DFT results

MS-PBEl gives cubic ordered Ti₀.₅Hf₀.₅Cr₂ (#216) an E_form of 0.0 eV/atom. HSE gives rhombohedral O₈Pb₃Si (#148) (remark: doubtful: it includes the strain energy of another functional's geometry) an E_form of -1.1 eV/atom. LDA gives tetragonal RuSc₂Sn (#123) (remark: doubtful: it includes the strain energy of another functional's geometry) an E_form of -0.7 eV/atom. SCAN gives cubic NbNi₃ (#221) (remark: doubtful: it includes the strain energy of another functional's geometry) an E_form of -0.1 eV/atom. Experimentally, NbNi3 (Pmmn) has a formation enthalpy of -130 kJ/mol (give or take 0.049, by calorimetry). r²SCAN predicts that Ga7P2As2Sb3 (R3m) has an E_form of -0.3 eV/atom. GGA-PBEsol predicts that orthorhombic ordered TiSi₀.₅Ge₀.₅ (#65) has an E_form of -0.6 eV/atom. PET-MAD-S 1.6 (machine-learned potential) gives cubic Fr₂I₆KY (#225) an E_form of -1.9 eV/atom. RPA@r2SCAN gives NaAgF2 (R-3m) an E_form of -2.0 eV/atom. MACE-MPA-0 (machine-learned potential) predicts that Cu4SnSiS6 (Cm) has an E_form of -0.4 eV/atom. GGA-PBEsol gives cubic OY₃Zr (#221) an E_form of -1.2 eV/atom. r²SCAN predicts that RhAs (Pnma) has an E_form of -0.5 eV/atom. HSE predicts that orthorhombic Lu₂NiZn (#38) has an E_form of -0.4 eV/atom. HSE predicts that monoclinic ordered CdS₀.₂₅Se₀.₂₅Te₀.₅ (#8) has an E_form of -0.7 eV/atom. HSE predicts that tetragonal AlRh₃ (#139) (remark: doubtful: it includes the strain energy of another functional's geometry) has an E_form of -0.6 eV/atom. PET-MAD-S 1.6 (machine-learned potential) predicts that tetragonal InTa₃ (#123) has an E_form of 0.0 eV/atom. SCAN+rVV10 predicts that triclinic HSeTl (#2) (remark: doubtful: it includes the strain energy of another functional's geometry) has an E_form of -0.1 eV/atom.